{"compound": "Th2Ni7", "space_group": "R-3m", "method": "DFT (r2SCAN)", "formation energy [eV per atom]": -0.4}
{"compound": "ScNi2In", "space_group": "Fm-3m", "system": "(221) surface, no spin", "method": "DFT (r2SCAN)", "surface energy [J/m²]": 1.6}
{"compound": "Na3La9O3(BO3)8", "space_group": "P-62m", "method": "DD-RSH-CAM with spin-orbit coupling", "calculated excess of the least direct gap over the band gap by DD-RSH-CAM [eV]": 0.00}
{"compound": "Y3Si2", "space_group": "P4/mbm", "method": "DFT (r2SCAN)", "remark": "the magnetic order is undecided", "largest atomic moment [μB]": 0.12, "magnetisation [T]": 0.07, "size of the spin polarisation at Fermi level [%]": 16}
{"compound": "B2 TiIr", "system": "(211) face", "method": "r²SCAN+rVV10", "work function [eV]": 4.1}
{"compound": "La2ZnFeO6", "space_group": "C2/m", "system": "(111) face", "method": "DFT (r2SCAN)", "ionization potential [eV]": 5.5}
{"compound": "monoclinic hafnia", "method": "a fit to the RPA's screening (on r²SCAN's bands)", "inverse range of the screening [Å⁻¹]": 1.50}
{"compound": "rock-salt ThC", "space_group": "Fm-3m", "method": "DFT (r2SCAN)", "density [g/cm³]": 10.51, "energy above competing phases [meV/atom]": -2, "cohesive energy [eV/atom]": 7.19, "states at Fermi level [per eV per atom]": 0.40, "observed": "density 10.67 g/cm³ (NaCl type, X-ray density), cohesive energy 1435 kJ/mol, or 7.436 eV per atom (heats of formation)"}
{"compound": "Sr2FeO3F", "space_group": "P4/nmm", "method": "r²SCAN+U", "volume [Å³ per atom]": 14, "observed": "volume 13.95 Å³/atom (diffraction)"}
{"compound": "Ag2HgSnS4", "space_group": "I-42m", "method": "hybrid DFT (HSE06)", "calculated band gap [eV]": 1.0, "observed": "Ag2HgSnS4 (orthorhombic): band gap 1.45 eV (77 K)"}
{"compound": "Ni3Ga7", "space_group": "Im-3m", "system": "compare: structure", "method": "PBEsol against the same structure relaxed again", "energy in PBEsol above the lower structure in its try's report [meV per atom]": -9}
{"compound": "YNiZn", "space_group": "Pnma", "method": "DFT (r2SCAN)", "formation energy [eV per atom]": -0.4}
{"compound": "Li2Ba5W3O15", "space_group": "P63mc", "method": "r²SCAN+rVV10", "shear modulus [GPa]": 59, "Young's modulus [GPa]": 149}
{"compound": "PrPd3Zn2", "space_group": "P6/mmm", "system": "(11-20) face", "method": "DFT (r2SCAN)", "work function [eV]": 3.8}
{"compound": "Sc6PdTe2", "space_group": "P-62m", "method": "DFT (r2SCAN)", "net magnetic moment [μB per atom]": 0.0}
{"compound": "AgZn2InTe4", "space_group": "I-42m", "system": "(102) face", "method": "r²SCAN+rVV10", "ionization potential [eV]": 5.3}